Simulation summary

crystal & symmetry & case & functional & result & lab value \\
\hline
KCr$_4$Ni$_3$O$_{12}$ & Im$\bar{3}$ & - & PBE+U & unit-cell parameter a 7.397 Å & - \\
PtNiCu$_6$ & P4/mmm & +3% biaxial strain in the (001) plane & PBE & unit-cell parameter a 3.792 Å; unit-cell edge length c 6.927 Å; D$_{calc}$ 10.59 g/cc; average nearest-neighbor distance 2.542 Å; shortest Cu nearest-neighbour distance 2.515 Å; longest Cu bond length in the first coordination shell 2.681 Å & - \\
ordered Zr$_{0.5}$Ti$_{0.5}$Se$_2$ & - & freestanding sheet & PBEsol & unit-cell parameter a 3.599 Å; length of lattice vector b 6.223 Å; average nearest-neighbor distance 2.575 Å; thickness between the outermost atoms 3.203 Å; shortest Se nearest-neighbour distance 2.559 Å; longest Se bond length in the first coordination shell 2.655 Å & - \\
ZrPtSe4 & P2/m & at 2 GPa & r2SCAN+D3(BJ) & unit-cell parameter a 5.869 Å; length of lattice vector b 3.739 Å; unit-cell edge length c 6.078 Å; D$_{calc}$ 7.506 g/cc; average nearest-neighbor distance 2.565 Å; shortest Se nearest-neighbour distance 2.533 Å & - \\
1T-PtSe2 & P-3m1 & -1.5% biaxial strain in the (0001) plane & PBE+D3(BJ) & unit-cell parameter a 3.715 Å; unit-cell edge length c 4.926 Å; D$_{calc}$ 9.955 g/cc; average nearest-neighbor distance 2.514 Å; shortest Pt nearest-neighbour distance 2.514 Å; longest Pt bond length in the first coordination shell 2.514 Å & unstrained PtSe2 (CdI2 type, P-3m1): a = 3.732, c = 5.072 Å; unstrained PtSe2 (P-3m1): density 9.53 g/cm³ \\
InBN$_2$ & P3m1 & - & PBEsol & unit-cell parameter a 3.034 Å; unit-cell edge length c 5.184 Å; D$_{calc}$ 6.172 g/cc; average nearest-neighbor distance 1.701 Å & - \\
HfTaC$_2$ & P4/mmm & at 20 GPa & PBE & unit-cell parameter a 3.158 Å; unit-cell edge length c 4.448 Å; D$_{calc}$ 14.35 g/cc; average nearest-neighbor distance 2.224 Å; shortest Ta nearest-neighbour distance 2.224 Å; longest Ta bond length in the first coordination shell 2.233 Å & Ta0.5Hf0.5C (alloy, rock salt, Fm-3m) at ambient pressure: density 13.6 g/cm³ (X-ray diffraction) \\
NiCu$_5$ & C2/m & +1% biaxial strain in the (001) plane & r2SCAN & unit-cell parameter a 4.398 Å; length of lattice vector b 7.630 Å; unit-cell edge length c 4.329 Å; D$_{calc}$ 9.132 g/cc; average nearest-neighbor distance 2.508 Å; shortest Ni nearest-neighbour distance 2.504 Å & - \\
MoTe$_2$ & - & freestanding sheet & PBE & unit-cell parameter a 3.454 Å; length of lattice vector b 6.360 Å; average nearest-neighbor distance 2.741 Å; thickness between the outermost atoms 4.128 Å & - \\
AgCdInSb$_2$ & Cmc2$_1$ & +1% biaxial strain in the (001) plane & PBE & unit-cell parameter a 4.347 Å; length of lattice vector b 17.43 Å; unit-cell edge length c 7.019 Å; D$_{calc}$ 7.228 g/cc; average nearest-neighbor distance 2.945 Å; shortest In nearest-neighbour distance 2.993 Å & - \\
Fe$_3$Al$_2$O$_6$ & Pnnm & - & PBE+U & unit-cell parameter a 5.016 Å; length of lattice vector b 5.846 Å; unit-cell edge length c 8.942 Å & - \\
Al$_3$PAs$_2$ & I$\bar{4}$m2 & +2.4% uniaxial strain along [001] & PBE & unit-cell parameter a 3.971 Å; unit-cell edge length c 17.35 Å; D$_{calc}$ 3.177 g/cc; average nearest-neighbor distance 2.447 Å; shortest P nearest-neighbour distance 2.416 Å; longest P bond length in the first coordination shell 2.416 Å & - \\
hexagonal Sn6Ni6Er & P6/mmm & - & PBE & unit-cell parameter a 5.431 Å; unit-cell edge length c 8.623 Å & - \\
AlBN$_2$ & P3m1 & - & PBE & unit-cell parameter a 2.870 Å; unit-cell edge length c 4.682 Å; D$_{calc}$ 3.271 g/cc; average nearest-neighbor distance 1.649 Å & - \\
Gd2Co12P7 & P-6 & - & PBE+U & unit-cell parameter a 9.029 Å; unit-cell edge length c 3.598 Å & - \\
In2GaAs3 & Imm2 & +1% biaxial strain in the (001) plane & PBE & unit-cell parameter a 4.309 Å; length of lattice vector b 12.93 Å; unit-cell edge length c 5.981 Å; D$_{calc}$ 5.223 g/cc; average nearest-neighbor distance 2.567 Å; shortest As nearest-neighbour distance 2.507 Å & - \\
α-Ti$_3$AlC$_2$ & - & -0.5% biaxial strain in the (0001) plane & PBEsol & unit-cell parameter a 3.036 Å; unit-cell edge length c 18.55 Å; D$_{calc}$ 4.364 g/cc; average nearest-neighbor distance 2.212 Å; shortest C nearest-neighbour distance 2.055 Å; longest C bond length in the first coordination shell 2.172 Å & unstrained Ti3AlC2 (MAX phase, P63/mmc): a = 3.07, c = 18.57 Å; unstrained Ti3AlC2 (hexagonal, P63/mmc): density 4.25 g/cm³ \\
Pt4GeSi3 & Pm & +1% uniaxial strain along [010] & PBE & unit-cell parameter a 5.691 Å; length of lattice vector b 3.685 Å; unit-cell edge length c 6.026 Å; D$_{calc}$ 12.32 g/cc; average nearest-neighbor distance 2.445 Å; shortest Pt nearest-neighbour distance 2.416 Å & - \\
Ni$_2$CuSn & F$\bar{4}$3m & at 1.5 GPa & PBEsol & unit-cell parameter a 5.890 Å; D$_{calc}$ 9.740 g/cc; average nearest-neighbor distance 2.550 Å & - \\
Hf$_3$Ta$_2$Se$_8$Te$_2$ & P3m1 & at 1.5 GPa & r2SCAN+D3(BJ) & unit-cell parameter a 3.646 Å; unit-cell edge length c 31.02 Å; D$_{calc}$ 8.299 g/cc; average nearest-neighbor distance 2.651 Å; shortest Ta nearest-neighbour distance 2.617 Å; longest Ta bond length in the first coordination shell 2.618 Å & - \\
ordered GaSb$_{0.75}$P$_{0.25}$ & P$\bar{4}$3m & - & PBEsol & unit-cell parameter a 5.945 Å; D$_{calc}$ 5.336 g/cc; average nearest-neighbor distance 2.503 Å & - \\
Y$_3$Au$_3$Sb$_4$ & I$\bar{4}$3d & - & r2SCAN & unit-cell parameter a 9.906 Å; D$_{calc}$ 9.189 g/cc; average nearest-neighbor distance 2.858 Å; shortest Sb nearest-neighbour distance 2.783 Å; longest Sb bond length in the first coordination shell 2.783 Å & a = 9.821 Å (Au3Y3Sb4 type), density 9.35 g/cm³ (directly measured density) \\
ZrTi$_2$Mo$_2$N$_5$ & C2/m & -1% biaxial strain in the (001) plane & PBE & unit-cell parameter a 9.713 Å; length of lattice vector b 4.276 Å; unit-cell edge length c 6.864 Å; D$_{calc}$ 7.237 g/cc; average nearest-neighbor distance 2.081 Å; shortest Mo nearest-neighbour distance 2.081 Å & - \\
Eu$_2$NiSi$_{12}$ & P4/nbm & - & PBE+U & unit-cell parameter a 6.131 Å; unit-cell edge length c 13.97 Å & - \\
Sn2Ti2SSe7 & P3m1 & +2.4% uniaxial strain along [11-20] & rev-vdW-DF2 & unit-cell parameter a 3.699 Å; D$_{calc}$ 5.289 g/cc; shortest Sn nearest-neighbour distance 2.694 Å; longest Sn bond length in the first coordination shell 2.715 Å; strain averaged over the two transverse directions -0.671 % & - \\
PdAuSn8 & C222 & -1.6% biaxial strain in the (010) plane & PBEsol & unit-cell parameter a 6.352 Å; length of lattice vector b 11.72 Å; unit-cell edge length c 6.384 Å; D$_{calc}$ 8.755 g/cc; average nearest-neighbor distance 2.783 Å; shortest Sn nearest-neighbour distance 2.774 Å & - \\
CaPd$_2$P$_2$ & I4/mmm & - & r2SCAN & unit-cell parameter a 4.144 Å; unit-cell edge length c 9.704 Å; D$_{calc}$ 6.277 g/cc; average nearest-neighbor distance 2.479 Å & a = 4.138 Å (powder X-ray diffraction) \\
GeSb$_2$S$_4$ & R3m & - & rev-vdW-DF2 & unit-cell parameter a 3.864 Å; unit-cell edge length c 37.72 Å; D$_{calc}$ 4.539 g/cc; average nearest-neighbor distance 2.661 Å; shortest S nearest-neighbour distance 2.527 Å; longest S bond length in the first coordination shell 2.915 Å & - \\
In4SiGe3O14 & R-3m & -3% uniaxial strain along [1-100] & PBE & unit-cell parameter a 6.820 Å; unit-cell edge length c 16.97 Å; D$_{calc}$ 6.639 g/cc; average nearest-neighbor distance 1.922 Å; shortest Ge nearest-neighbour distance 1.870 Å; longest Ge bond length in the first coordination shell 1.943 Å & - \\
NiPt & P3m1 & spins alternating (11-20) planes & PBE & unit-cell parameter a 2.712 Å; unit-cell edge length c 12.80 Å; D$_{calc}$ 15.55 g/cc; average nearest-neighbor distance 2.561 Å & - \\
Ta$_5$VC$_6$ & P$\bar{3}$m1 & - & PBE & unit-cell parameter a 3.141 Å; unit-cell edge length c 15.29 Å; D$_{calc}$ 13.06 g/cc; average nearest-neighbor distance 2.209 Å; shortest C nearest-neighbour distance 2.156 Å; longest C bond length in the first coordination shell 2.240 Å & - \\
Au5Sn & R32 & -4.5% uniaxial strain along [1-100] & PBE & unit-cell parameter a 5.042 Å; unit-cell edge length c 14.81 Å; D$_{calc}$ 16.29 g/cc; average nearest-neighbor distance 2.847 Å; shortest Sn nearest-neighbour distance 2.853 Å; longest Sn bond length in the first coordination shell 3.054 Å & unstrained Au5Sn (ζ', hcp, R32): density 17.08 g/cm³; unstrained Au5Sn (R32): a = 5.092, c = 14.333 Å (diffraction) \\